Simulation summary

HSE06 gives ZnPTe3 (C2/m) a computed band gap of 0.81 eV. HSE06@PBE gives a sheet of W4Se7S (R3m) (1 layer) a computed band gap of 2.05 eV. When Ge2SSe (alloy, Pnma) is measured, the band gap is 1.28 eV (optical absorption). HSE06@PBE predicts that Ge2SSe (Pmc21, #26) has a computed band gap of 1.35 eV. HSE06@PBE predicts that a (010) slab of hafnium zirconium oxide (Hf3ZrO8) (Immm, #71) (t_film = 10.3 Å) has a computed band gap of 4.55 eV. Experimentally, bulk InS (Pnnm) has a band gap of 1.9 eV (single crystal, 300 K, optical measurements). PBE0@PBE predicts that a two-dimensional crystal of indium sulfide (InS) (P63/mmc, #194) (3L) has a computed band gap of 2.50 eV. r²SCAN predicts that Mo4S2Se3Te3 (Pm, #6) has a computed band gap of 0.00 eV. GW (G₀W₀@PBE) gives aluminum indium nitride (Al3InN4) (Cmmm, #65) a computed band gap of 3.95 eV. PBEsol gives a (001) slab of Al2Ge2O7 (C2/c, #15) (t_film = 4.6 Å) a computed band gap of 3.31 eV.